Computed values

## SrMgS2 in P4/mmm
rMGGAC results
hole effective mass (harmonic mean over directions): 0.544 m_0

## Pb2Cd3STe4 in R3m
rev-vdW-DF2 results
hole effective mass (harmonic mean over directions): 1.854 m_0

## Hf2Sn3S10 in P-3m1
vdW-DF3-opt1 results
calculated lowest direct bandgap: 1.463 eV

## Ir7Cu in Fm-3m
GFN1-xTB (tight binding) results
remark: without LO-TO splitting
ω_max(Γ): 156 cm-1

## In4BSb5 in Imm2, +0.5% biaxial strain in the (001) plane
DFT-r2SCAN results
density of states within about 0.2 eV of the Fermi energy: 0.034 states/eV per atom
strain energy per atom: 0.365 meV atom⁻¹
mean biaxial stress (tension positive): 0.369 GPa

## GaSeI in C2/m
rVV10 results
hole effective mass (harmonic mean over directions): 0.429 m_0
Voigt–Reuss–Hill shear modulus: 8.94 GPa
Hill-averaged Young's modulus: 23.11 GPa
ν_VRH: 0.293

## Li2LaScTe4 in P2/m
DFT-r2SCAN results
calculated lowest direct bandgap: 1.212 eV

## YIrGa5 in P4/mmm
DFT-PBEsol results
ΔE_f: -0.58 eV per atom

## RhAg4 in I4/m, +1.2% uniaxial strain along [001]
MS0 results
calculated band gap: 0.00 eV

## Ag2Pd2Ni in P2/m
EAM (force field) results
Voigt–Reuss–Hill shear modulus: 40.76 GPa
Hill-averaged Young's modulus: 112.0 GPa
ω_max(Γ) of the simulation cell: 228.3 cm-1
alloy formation enthalpy from the R-3m parent compounds Pd4Ni and Ag4Ni: 54.12 meV atom⁻¹
ν_VRH: 0.374
longitudinal sound velocity v_l (polycrystalline): 4.330 km s⁻¹

## GaAl3AsP2Sb in Amm2
GFN1-xTB (tight binding) results
Voigt–Reuss–Hill shear modulus: 28.02 GPa
Hill-averaged Young's modulus: 74.06 GPa
ω_max(Γ) of the simulation cell: 405.3 cm-1
alloy formation enthalpy from the Amm2 parent compounds GaAl3As3Sb and GaAl3P3Sb: -15.16 meV atom⁻¹
ν_VRH: 0.322
Vickers hardness (empirical model): 4.231 GPa

## ordered Ga0.75Al0.25N in P-43m, +1.6% uniaxial strain along [001]
DFT-PBEsol results
calculated lowest direct bandgap: 2.229 eV
experiment: Ga0.75Al0.25N (alloy, P63mc): band gap = 3.95 eV (film, 106 nm, 300 K, spectroscopic ellipsometry)

## BaSrBiTaO6 in Cm
DFT-r2SCAN results
remark: doubtful: the cell and its end members may not have kept one structure
alloy formation enthalpy from the C2/m parent compounds Ba2BiTaO6 and Sr2BiTaO6: 5.604 meV atom⁻¹

## Li3NbO4 in I4/mmm
r2SCAN+SOC results
calculated lowest direct bandgap: 1.658 eV

## NbRu7 in Cmm2
rev-vdW-DF2 results
density of states within about 0.2 eV of the Fermi energy: 0.894 states/eV per atom

## RbRaF6 in Pm-3
DFT-r2SCAN results
ΔE_f: -2.09 eV per atom

## Pb4HgSTe4 in R-3m
DFT-PBEsol results
remark: doubtful: the cell is unstable against strain in DFT
C11: 58.85 GPa
C12: 51.18 GPa
C13: 39.92 GPa
C33: 65.34 GPa
C44: -16.05 GPa

## CaPbScIn in F-43m
PET-OMAD-S (machine-learned potential) results
ΔE_f: -0.42 eV per atom

## GaB5P6 in P31m
DFT-PBEsol results
remark: doubtful
long-wavelength index of refraction (isotropic average): 3.168

## CaIn2Te4 in Cccm
PET-OMAD-S (machine-learned potential) results
atomic volume: 32.9 Å^3/atom

## Cd2Zn4SeTe5 in P3m1
DFT-r2SCAN results
electron band mass: 0.12 m_0

## YAgSn2S4 in P2/m
LAK results
remark: doubtful
hole effective mass (harmonic mean over directions): 0.309 m_0

## HfSnS4 in P2/m
r2SCAN+D3(BJ) results
atomic volume: 22.9 Å^3/atom

## Mg2In2O5 in R3m
DFT-HSE06 results
calculated band gap: 2.89 eV

## Rb2SnHg2Te4 in C2/m
r2SCAN+SOC results
atomic volume: 36.7 Å^3/atom

## TiRu2AgAl2 in Cmmm
DFT-r2SCAN results
atomic volume: 14.3 Å^3/atom

## BeAg2SiS4 in I-42m
DFT-r2SCAN results
remark: doubtful
hole effective mass (harmonic mean over directions): 1.197 m_0

## RbCdSbBr3Cl3 in P1
DFT-r2SCAN results
atomic volume: 35.3 Å^3/atom

## Li2TlPO4 in I-42m, -0.5% uniaxial strain along [100]
DFT-PBEsol results
remark: without LO-TO splitting
ω_max(Γ): 956 cm-1

## ordered Cd0.25Zn0.75Se in P-4m2
DFT-PBEsol results
atomic volume: 23.7 Å^3/atom

## Cs2MgH4 in I4/mmm, -0.8% uniaxial strain along [100]
DFT-PBEsol results
strain energy per atom: 0.136 meV atom⁻¹
applied uniaxial stress (σ > 0 for tension): -0.279 GPa

## Mg3HgS2Se2 in R3m, on the lattice of Cd3HgS2Se2
DFT-HSE06 results
calculated band gap: 1.92 eV